BLYP run on tetragonal PtHg2 (P4/mmm, #123) finished: formation energy = 0.14 eV/atom; vs experimental value: formation enthalpy = -44.4 kJ/mol (quoted)
B3LYP run on M'-yttrium tantalate (P2/c, #13), on the r2SCAN structure finished: calculated E_g = 6.01 eV; vs experimental value: optical gap = 5.1 eV (at an unstated temperature, from absorption and luminescence, on a powder)
GGA-PBE run on skutterudite LaOs4Sb12 finished: cell volume per atom = 24.6 Å³/atom
PBE0 run on Ba4Ge3S9Cl2 (P63) finished: cell volume per atom = 28.9 Å³/atom; vs experimental value: volume = 27.96 Å³/atom (293 K, diffraction)